{"compound": "In2O", "space_group": "Pn-3m, #224", "method": "vdW-DF-cx", "V/N [Å³ per atom]": 22.5}
{"compound": "wurtzite InSb", "observed": "InSb (F-43m): volume = 33.98 Å³/atom (diffraction)", "method": "WC", "V/N [Å³ per atom]": 35.0}
{"compound": "AuAg2Bi2", "space_group": "Cmce", "system": "+2.4% biaxial strain in the (100) plane", "method": "PBEsol", "V/N [Å³ per atom]": 22.8}
{"compound": "In2Ga2As3P", "space_group": "P3m1", "system": "+2% biaxial strain in the (10-10) plane", "method": "HSE06", "remark": "doubtful: the step to a band edge, which was taken from another method's bands, may not hold here", "calculated lowest direct bandgap [eV]": 0.486}
{"compound": "marcasite-type RuTe2", "observed": "volume = 22.66 Å³/atom (diffraction)", "method": "PBEsol", "V/N [Å³ per atom]": 22.5}
{"compound": "GaMn", "space_group": "P4/mmm, #123", "system": "lattice parameters set to NiMn values", "method": "r2SCAN+rVV10", "magnetization M [μB/atom]": 0.00}
{"compound": "zinc-blende HgTe", "observed": "longitudinal speed of sound = 2.76 km/s (298 K), Debye temperature = 147 K", "method": "PET-MAD-S 1.6+D3(BJ) (machine-learned potential)", "aggregate compressional wave velocity V_P [km/s]": 2.582, "transverse wave speed c_T in a polycrystalline solid [km/s]": 1.045, "θ_D from the mean sound velocity [K]": 107.8}
{"compound": "O4SiTi", "space_group": "F-43m, #216", "system": "under +3.6% shear between [110] and [001]", "method": "PBE", "remark": "doubtful", "m_e* [m_0]": 3.84}
{"compound": "ordered Fe2As0.5P0.5", "space_group": "P4mm, #99", "system": "-1.2% (001) biaxial strain", "method": "SevenNet-0 (machine-learned potential)", "V/N [Å³ per atom]": 11.9}
{"compound": "Al5AsSb4", "space_group": "R3m", "system": "-1% biaxial strain in the (0001) plane", "method": "PBEsol", "V/N [Å³ per atom]": 27.6}
{"compound": "ordered V3Sn0.5Ge0.5", "space_group": "Pm-3, #200", "method": "PBE", "DOS within ~0.2 eV of E_F [states/eV per atom]": 1.411}
{"compound": "MnMo", "space_group": "Pm-3m", "method": "PET-OMat-S (machine-learned potential)", "bulk modulus B_0 [GPa]": 198}